DFT results

1. CdGeN2 (cadmium germanium nitride) (space group Pna21): r2SCAN atomic volume 13 A^3/atom
2. Tl5AsS4 (space group Cm): r2SCAN+rVV10 mass per unit volume 7.01 g/cm^3, decomposition energy (negative if stable) 41 meV atom⁻¹, energy of cohesion 3.07 eV atom⁻¹
3. dolomite-type SrSn(BO3)2 (space group R-3): PBEsol PBEsol temperature derivative of pressure at constant volume and 300 K 1.44 MPa/K
4. K2Fe2O(AsO4)2 (space group P-1): r2SCAN+U mass per unit volume 3.82 g/cm^3
5. BiCrO3 (bismuth chromite) (space group C2): PBE+U atomic volume 16 A^3/atom; vs experiment: BiCrO3 (C2/c): volume 11.78 Å³/atom (7 K, diffraction)
6. Cs2AuVS4 (space group Fddd): r2SCAN+rVV10 atomic volume 30 A^3/atom
7. MgTe (space group P42/mnm): HSE06 calculated lowest direct bandgap 3.32 eV; vs experiment: MgTe (F-43m): band gap 3.5 eV (quoted in the Experimental column of Table 1)
8. Rb5TlO4 (space group P21212): r2SCAN mass of O2 liberated in step 1 per unit mass of starting material 2.3 %
9. K2NaAs7 (space group Cc): HSE06 calculated electronic band gap 2.0 eV
10. CsAl(CO3)2 (space group R-3c): r2SCAN bulk modulus 65 GPa
11. Cs7Au5O2 (space group Immm): HSE06 calculated electronic band gap 1.9 eV
12. Cs2Ca2BrCl5 (space group P4/m): r2SCAN+rVV10 magnetization M 0.0 μB/atom
13. Ba3(AsO4)2 (space group R-3m), face: (0 0 1): PET-OMat, on slabs that it relaxed and DFT didn't weighted surface energy of the Wulff shape (slabs relaxed by MLIP only) 0.47 J m-2, fraction of the equilibrium crystal shape covered by its dominant {hkl} family, from slabs relaxed only with a machine-learning potential 44 %, flatness of the equilibrium crystal shape from slabs relaxed only with a machine-learned interatomic potential 1.54, elongation of the equilibrium crystal habit, based on surface slabs optimised with a machine-learned potential alone 1, Wulff particle sphericity Ψ (slabs relaxed by MLFF only) 0.87, {001} area fraction of the Wulff shape (slabs relaxed by MLIP only) 32 %
14. TmIrPtB (space group P3212): PBE atomic volume 16 A^3/atom
15. Yb2GeS4 (space group P21/m): r2SCAN calculated electronic band gap 0.1 eV
16. InSe (indium monoselenide) (space group P21/c): HSE06 calculated lowest direct bandgap 1.21 eV; vs experiment: InSe (rhombohedral, R3m): smallest direct gap 1.35 eV
17. beta-copper(II) pyrophosphate: r2SCAN theoretical specific capacity for lithium insertion 87 mAh/g, average lithium insertion voltage 2.78 V
18. Sr2BN2(N3) (space group R-3m): HSE06 calculated lowest direct bandgap 3.67 eV
19. AcAuTe (space group Pnma): HSE06 calculated lowest direct bandgap 0.65 eV
20. PbNiF6 (space group R-3): PBE magnetization M 0.0 μB/atom
21. KNa2Cl7 (space group I4/mmm): r2SCAN+rVV10 calculated lowest direct bandgap 2.86 eV
22. KO2 (potassium superoxide) (space group Immm): HSE06 calculated electronic band gap 1.8 eV
23. K2Co(SeO3)2 (space group R-3m): r2SCAN+U atomic volume 15 A^3/atom
24. KYW2O8 (potassium yttrium tungstate) (space group P4/nnc): HSE06 calculated lowest direct bandgap 5.91 eV, mass per unit volume 5.82 g/cm^3, decomposition energy (negative if stable) 28 meV atom⁻¹; vs experiment: KYW2O8 (C2/c): band gap 4.3 eV (single crystal); KYW2O8 (wolframite type): density 6.56 g/cm³